First-principles data

Experiment gives TiRh (P4/mmm) a volume of 14.95 Å³/atom (diffraction). We ran vdW-DF2 on L10 TiRh and found that its cell volume per atom is 15.9 Å^3/atom.

When layered lithium cobaltate is calculated with r²SCAN+D4 (remark: the highest polar mode's), the TO phonon wavenumber at the Brillouin zone centre is 590 1/cm.

We ran HSE06 with spin-orbit coupling on BaHgS₂ (Pmc2₁, orthorhombic) (geometry optimized at the r²SCAN+rVV10 level) and found that its calculated lowest direct bandgap is 2.01 eV.

We ran BEEF-vdW on YAB (YAl3(BO3)4) (R32) and found that its bulk modulus B is 184 GPa.

When HfRh (Pm-3m) is calculated with vdW-DF3-opt2, the total magnetic moment per atom is 0.00 μ_B/atom.

Measurements on BeO (P63mc) find a bulk modulus of 222.83 GPa (wurtzite, 298 K, isothermal, Hill average from single-crystal constants, ultrasonic pulse). When wurtzite BeO (P63mc) is calculated with revPBE, the bulk modulus B is 200 GPa.

In experiments on MnWO4 (P2/c), the volume is 11.58 Å³/atom (diffraction). We ran DFT-PBE on wolframite-type manganese(II) tungstate and found that its cell volume per atom is 11.6 Å^3/atom.

Measurements on La4FeSb2S10 (Pbcm) find a volume of 22.43 Å³/atom (293 K, diffraction). When La₄FeSb₂S₁₀ (Pbcm, orthorhombic) is calculated with PBE0, the cell volume per atom is 22.6 Å^3/atom.